{"formula": "monoclinic LiNb2O5", "sg": "Cc, #9", "xc": "r2SCAN", "E_form [eV/atom]": -2.72}
{"formula": "monoclinic BiZnO2Cl", "sg": "P21/m, #11", "xc": "r2SCAN", "E_form [eV/atom]": -1.45}
{"formula": "orthorhombic Ba3MoN4", "sg": "Pbca, #61", "xc": "B3LYP", "E_form [eV/atom]": -1.00}
{"formula": "monoclinic GaV3O9", "sg": "Cc, #9", "xc": "r2SCAN+U+rVV10", "E_form [eV/atom]": -2.23}
{"formula": "BaS3", "sg": "P-421m", "xc": "r2SCAN+rVV10", "E_form [eV/atom]": -1.32}
{"formula": "monoclinic Ti5TaC6", "sg": "C2/m, #12", "xc": "r2SCAN", "E_form [eV/atom]": -0.98}
{"formula": "tetragonal Sr3Sc2O6", "sg": "I4/mmm, #139", "xc": "r2SCAN", "E_form [eV/atom]": -3.37}
{"formula": "tetragonal PrMnCoSi2", "sg": "I-4m2, #119", "xc": "r2SCAN", "E_form [eV/atom]": -0.62}
{"formula": "tetragonal ordered Cd0.8Zn0.2S", "sg": "I-4, #82", "xc": "r2SCAN+rVV10", "E_form [eV/atom]": -0.82}
{"formula": "tetragonal Mn2Fe3Al4", "sg": "I4/mmm, #139", "case": "spin polarisation off", "xc": "r2SCAN", "E_form [eV/atom]": -0.05}
{"formula": "rhombohedral AlGeTe", "sg": "R-3m, #166", "xc": "r2SCAN", "E_form [eV/atom]": -0.35}
{"formula": "Cu2HgSe2S", "sg": "Cmc21", "xc": "r2SCAN", "E_form [eV/atom]": -0.19}
{"formula": "Mg2Pd5", "sg": "C2/c", "xc": "r2SCAN", "E_form [eV/atom]": -0.49}
{"formula": "orthorhombic NbMo5", "sg": "Cmmm, #65", "xc": "r2SCAN", "E_form [eV/atom]": -0.06}
{"formula": "rhombohedral LaBiO3", "sg": "R3c, #161", "xc": "r2SCAN", "E_form [eV/atom]": -2.45}
{"formula": "PbPo", "sg": "Fm-3m", "xc": "r2SCAN+rVV10", "E_form [eV/atom]": -0.33}
{"formula": "orthorhombic ZrCoSi", "sg": "Pnma, #62", "xc": "r2SCAN", "E_form [eV/atom]": -0.81}
{"formula": "orthorhombic Si2(CN2)N2", "sg": "Aea2, #41", "xc": "r2SCAN+rVV10", "E_form [eV/atom]": -0.80}
{"formula": "hexagonal AcPt2B", "sg": "P6222, #180", "xc": "r2SCAN", "E_form [eV/atom]": -0.93}
{"formula": "tetragonal Gd2Ni2O5", "sg": "P4/mmm, #123", "xc": "r2SCAN+U", "E_form [eV/atom]": -2.39}
{"formula": "monoclinic Ca3V2O8", "sg": "C2/m, #12", "experiment": "Ca3V2O8 (R3c): formation enthalpy = -3782.5 kJ/mol (298 K)", "xc": "r2SCAN", "E_form [eV/atom]": -3.08}
{"formula": "orthorhombic TiAsTe", "sg": "Immm, #71", "xc": "revTPSS", "E_form [eV/atom]": -0.79}
{"formula": "orthorhombic CuZrTiS4", "sg": "Imma, #74", "xc": "r2SCAN", "E_form [eV/atom]": -1.45}
{"formula": "tetragonal Fe5CoGa2", "sg": "P-4m2, #115", "xc": "r2SCAN", "E_form [eV/atom]": -0.10}
{"formula": "beta-LiAsSe2", "xc": "r2SCAN+rVV10", "E_form [eV/atom]": -0.64}
{"formula": "Si2Se", "sg": "Cmcm", "xc": "rev-vdW-DF2", "E_form [eV/atom]": -0.15}
{"formula": "defect chalcopyrite HgGa2Se4", "sg": "I-4, #82", "xc": "r2SCAN", "E_form [eV/atom]": -0.61}
{"formula": "orthorhombic K2LiSb", "sg": "Cmcm, #63", "xc": "r2SCAN+rVV10", "E_form [eV/atom]": -0.61}
{"formula": "stannite Ag2ZnSnS4", "xc": "r2SCAN", "E_form [eV/atom]": -0.48}
{"formula": "CsNa2FeO3", "sg": "Cmcm", "xc": "r2SCAN+U", "E_form [eV/atom]": -1.65}
{"formula": "orthorhombic KHCO2", "sg": "Cmcm, #63", "experiment": "formation enthalpy = -679.7 kJ/mol (298.15 K, critically evaluated thermochemical data)", "xc": "r2SCAN", "E_form [eV/atom]": -1.38}
{"formula": "monoclinic Y2IrCu", "sg": "P21/m, #11", "xc": "r2SCAN", "E_form [eV/atom]": -0.64}